DFT results

When B1 RbBr is calculated with r2SCAN, the mean atomic volume is 41.5 Å^3/atom. Measurements on it find a volume of 40.65 Å³/atom (diffraction).